Calculated properties

AsGa3P2 in I-4m2, -3% (001) biaxial strain / r²SCAN / volume 20.3 Å³ per atom
AgAlSe4Si in I-4 / PET-OMat-S (machine-learned potential) / volume 25.5 Å³ per atom
LaNaSe2 in R-3m / HSE / volume 28.6 Å³ per atom
Mo2Nb2Ru in I4/mmm / GGA-PBEsol / volume 15.8 Å³ per atom
ordered MgYCuAs0.5P1.5 in Cm / MACE-MPA-0 (machine-learned potential) / volume 19.5 Å³ per atom
orthorhombic CsPbBr3 in Pnma, +1.6% uniaxial strain along [001] / vdW-DF3-opt2 / volume 37.2 Å³ per atom [experiment: unstrained CsPbBr3 (Pnma): volume 39.66 Å³/atom (293 K, diffraction)]
SrCO3 in R3m, -1% uniaxial strain along [1-100] / BEEF-vdW / volume 13.7 Å³ per atom [experiment: unstrained SrCO3 (Pnma): volume 12.84 Å³/atom (diffraction)]
L12 FePd3 in Pm-3m / rev-vdW-DF2 / volume 14.3 Å³ per atom
LiPtScSi in F-43m, +1% (001) biaxial strain / WC / volume 14.7 Å³ per atom
TaNbVW in F-43m / GGA-PBEsol / volume 15.9 Å³ per atom
La3InS6 in R3 / SevenNet-0 (machine-learned potential) / volume 27.8 Å³ per atom [experiment: La3InS6 (P21212): volume 24.05 Å³/atom (diffraction)]
IrMgPtTi in F-43m / HSE / volume 15.0 Å³ per atom